The (110) face of NiPdFeMn in Pmm2 (film thickness 8.5 Å) was studied in DFT-LDA, where its vacuum work function equals 4.74 eV.
Br substituting for Se (next to 1 Hg and 3 Mg) in MgHgSe2 in R3m (1 in 14) was studied in r2SCAN meta-GGA, where its theoretical largest spacing between adjacent energy levels near the Fermi level equals 0.513 eV and its theoretical highest occupied to lowest unoccupied eigenvalue gap equals 0.000 eV.
Within HSE06 hybrid DFT, InSc2Y2N5 in R-3m is found to have a theoretical largest spacing between adjacent energy levels near the Fermi level of 1.565 eV and a theoretical highest occupied to lowest unoccupied eigenvalue gap of 1.565 eV.
Within DFT (PBEsol), ordered Sc0.8In0.2N in C2/m is found to have a directionally averaged hole effective mass (harmonic mean) of 0.510 mₑ, a G_Hill of 140.6 GPa and an E_Hill of 343.4 GPa.
delta′-Ti2N in I41/amd was studied in DFT (PBEsol), where its unit cell dimension a equals 4.108 angstrom, its cell length c equals 8.775 angstrom, its density equals 4.923 g/cm³, its ⟨d_NN⟩ equals 2.031 angstrom and its shortest nearest-neighbor distance equals 2.031 angstrom. When it is measured, a = 4.198, c = 8.591 Å (delta', ThSi2 type, 298 K, composition about 38 at.% N). When Ti2N (P42/mnm) is measured, the density is 4.913 g/cm³ (X-ray density).
The (110) face of NiPtSi2 in P4mm (film thickness 9.2 Å) was studied in DFT (PBEsol), where its ⟨d_NN⟩ equals 2.341 angstrom, its film thickness (nucleus to nucleus) equals 7.120 angstrom and its shortest nearest-neighbor distance equals 2.273 angstrom.
An ultrathin sheet of skippenite (Bi2Se2Te) in R-3m (2-layer slab) was studied in rev-vdW-DF2, where its cleavage energy E_cl equals 0.40 J/m².
Si substituting for As (site 1 of 2) in Na2LiGaAs2 in Cmce (1 in 8) was studied in RPBE (remark: doubtful: the moment doesn't fit the electron count, so bands are partly filled on this k-mesh), where its cell spin magnetic moment equals 0.725 μB and its maximum atom-resolved spin moment equals 0.104 μB.
CoNiSi2 in P21 was studied in MACE-MPA-0 (machine-learned potential), where its mean atomic volume equals 10.9 Å³ per atom.
TiCu in Pnma was studied in DFT (PBE), where its ΔE_f equals -0.05 eV atom⁻¹. In experiments on TiCu (P4/nmm), the formation enthalpy is -22.2 kJ/mol, or -0.115 eV/atom (powder, calorimetry).
Ga3InP2Sb2 in Fmm2 was studied in PBE+D3(BJ), where its mean atomic volume equals 25.8 Å³ per atom.
Within PBEsol+SOC, the (11-20) face of ordered Ta0.5Nb0.5C in P-6m2 (film thickness 3.7 Å) is found to have a vacuum work function of 4.01 eV.
Iron-site nickel (Ni_{Fe}) in FeNaO2 in C2/m (sublattice concentration 1/8) was studied in DFT (PBE), where its unit cell dimension a equals 5.406 angstrom, its b-axis length equals 2.985 angstrom, its cell length c equals 5.679 angstrom, its average distance from the impurity site to the 6 nearest atoms equals 2.100 angstrom and its relative change in volume per atom equals -0.913 %.
Within HSE06 hybrid DFT, the (110) face of zinc-blende AlP in F-43m (film thickness 3.9 Å) is found to have a conduction band minimum below the vacuum level of 3.51 eV.
The (10-10) surface of TaSiC2 in P63mc (13.9 Å film) was studied in DFT (PBE), where its ⟨d_NN⟩ equals 1.935 angstrom, its film thickness (nucleus to nucleus) equals 13.22 angstrom and its shortest nearest-neighbor distance equals 1.811 angstrom.
Within EAM (force field), Cu8Ag4NiCo3 in P3m1 is found to have a mean atomic volume of 13.3 Å³ per atom.